DFT results

Task: estimate the Tersoff (force field) result for SiGe (space group Cm).
Answer: volume 21 Å³/atom

Task: estimate the DFT (LDA) result for monoclinic TaSnSe$_4$ (space group P2/m).
Answer: volume 24 Å³/atom

In the lab, Pt2Si (I4/mmm) shows a volume of 15.49 Å³/atom (diffraction).
Q: What does CHGNet 0.3.0 (machine-learned potential) give for alpha-Pt$_2$Si (remark: doubtful)?
A: The volume is 16 Å³/atom.

Task: estimate the MACE-MPA-0 (machine-learned potential) result for orthorhombic La$_3$Sn$_4$ (space group Cmcm) (under uniaxial strain of -1.5% in the [010] direction).
Answer: volume 31 Å³/atom